## InCuNi (P3m1, No. 156)
DFT-PBEsol results
lattice constant a: 4.256 Å
c: 5.278 Å
D_calc: 9.507 g cm⁻³
mean NN distance: 2.573 Å

## SbFeCTe (Pmn2_1, No. 31)
DFT-PBEsol results
magnetization M: 0.00 Bohr magnetons per atom

## AuCu3-type In3Y
PW91 results
remark: doubtful
mean magnitude of the group velocity on the Fermi surface: 6.700 10⁵ m/s

## TiBaO3 (Amm2, No. 38)
DFT (LDA) results
me*: 0.69 mₑ
experiment: TiBaO3 (P4mm): electron mass 6.5 m_e

## MnNbB2 (Amm2, No. 38), no spin
DFT-PBE results
average volume per atom: 9.8 Å³ per atom

## AsF5 (I4/m, No. 87)
CHGNet 0.3.0+D3(BJ) (machine-learned potential) results
average volume per atom: 14.0 Å³ per atom
experiment: AsF5 (P63/mmc): volume 15.42 Å³/atom (diffraction)

## NbScBa2O6 (Pmm2, No. 25), +2.4% biaxial strain in the (010) plane, other dimensions held
DFT-r2SCAN results
remark: doubtful
me*: 1.26 mₑ

## ZrWO5 (Pmc21)
rev-vdW-DF2 results
D_calc: 5.107 g cm⁻³
mean NN distance: 1.867 Å
lattice constant a: 3.545 Å
length of lattice vector b: 11.71 Å
c: 5.561 Å
average nearest-neighbor distance at the 4-coordinate Zr site: 1.987 Å

## Cu7LiO4 (C2/m, No. 12)
PBE+D4 results
remark: doubtful
hole eff. mass (directional harmonic avg.): 0.460 mₑ

## Ge2N2O (Cmc21), -1% uniaxial strain along [001]
DFT-r2SCAN results
longest N bond length in the first coordination shell: 1.832 Å
⟨ε⊥⟩: 0.112 %

## γ-CuBr, +0.8% uniaxial strain along [110]
DFT-PBEsol results
min. optical phonon freq. at Γ (imag. as negative): 142.5 1/cm

## ordered Ga0.8Al0.2As (Imm2, No. 44), -0.75% uniaxial strain along [100]
DFT-PBEsol results
average volume per atom: 22.9 Å³ per atom

## SnInAgO4 (Pmc2_1, No. 26)
SevenNet-l3i5 (machine-learned potential) results
min. optical phonon freq. at Γ (imag. as negative): -52.17 1/cm

## Al2CdO4 (I-4, No. 82), at 4 GPa
DFT-PBEsol results
me*: 0.36 mₑ

## ordered TiSi0.5Ge0.5 (C2/m, No. 12), -1% biaxial strain in the (001) plane
PET-MAD-S 1.6 (machine-learned potential) results
strain energy per atom: 1.878 meV per atom
direction-averaged in-plane stress σip (positive for tension): -2.045 GPa

## ZrCuO3 (R3, No. 146)
DFT-PBEsol results
remark: not the ground state
magnetization M: 0.00 Bohr magnetons per atom

## polar orthorhombic ZrO2, +2% biaxial strain in the (100) plane
DFT-PBEsol results
remark: without LO-TO splitting
highest optical phonon frequency at Γ: 686 1/cm
experiment: unstrained ZrO2 (monoclinic, P21/c): highest zone-centre phonon 753 cm⁻¹ (powder, Raman spectroscopy)

## ordered Sn0.5Si0.5PbO4 (Cmm2, No. 35)
SevenNet-0+D3(BJ) (machine-learned potential) results
min. optical phonon freq. at Γ (imag. as negative): 42.18 1/cm

## HgCs2Cl4 (P2_1, No. 4), -0.8% biaxial strain in the (010) plane
PBEsol+D3(BJ) results
remark: doubtful: it relaxed to a cell whose proportions differ from the given one's by over 8%
me*: 0.51 mₑ

## TiPbO3 (I4/mcm, No. 140)
PET-MAD-S 1.6 (machine-learned potential) results
average volume per atom: 12.2 Å³ per atom
experiment: TiPbO3 (P4mm): volume 12.63 Å³/atom (diffraction)

## GaSe, sheet, -1% biaxial strain in its plane
DFT-PBEsol results
valence band maximum below the vacuum level: 5.91 eV

## PdSe2 (Pa-3), -2.4% uniaxial strain along [110]
DFT-PBEsol results
D_calc: 7.581 g cm⁻³
mean NN distance: 2.486 Å
shortest Pd–neighbor distance in the first coordination shell: 2.537 Å
longest Pd bond length in the first coordination shell: 2.593 Å
⟨ε⊥⟩: 0.948 %
experiment: unstrained PdSe2 (distorted pyrite-type orthorhombic, Pbca): density 6.77 g/cm³

## TiWO4 (I-4m2, No. 119), at 5 GPa
DFT-PBEsol results
near-Fermi-level density of states (DOS, window half-width ≈ 0.2 eV): 0.278 states/eV per atom

## MAX-phase AlCr2C, at 3 GPa
DFT-r2SCAN results
near-Fermi-level density of states (DOS, window half-width ≈ 0.2 eV): 0.710 states/eV per atom

## SiSe2 (C2)
DFT-r2SCAN results
average volume per atom: 31.2 Å³ per atom
experiment: SiSe2 (Ibam): volume 28.25 Å³/atom (diffraction)

## GaTe, sheet
DFT-PBEsol results
remark: without LO-TO splitting
highest optical phonon frequency at Γ: 283 1/cm

## TaSi2CGe2 (P3m1)
PET-OMat-S (machine-learned potential) results
average volume per atom: 15.8 Å³ per atom

## body-centered cubic Au
PET-OMat-S (machine-learned potential) results
average volume per atom: 18.0 Å³ per atom
experiment: Au (Fm-3m): volume 16.96 Å³/atom (diffraction)

## rhombohedral NbNaO3 (R3c, No. 161)
DFT-PBE results
heat of formation: -2.50 eV/atom
experiment: NbNaO3 (orthorhombic perovskite, Pbcm): formation enthalpy -2.692 eV/atom (powder, 298 K, oxide melt solution calorimetry with thermochemical cycle)

## BiSbSeTe2, sheet, +3% uniaxial strain along a shortest lattice vector
DFT-r2SCAN results
valence band maximum below the vacuum level: 5.36 eV

## HfSi5C6 (P3m1, No. 156)
DFT-PBEsol results
remark: doubtful: it includes the strain energy of another functional's geometry
heat of formation: -0.16 eV/atom

## BN (P-6m2, No. 187)
vdW-DF-C09 results
average volume per atom: 8.4 Å³ per atom
experiment: BN (F-43m): volume 5.91 Å³/atom (diffraction)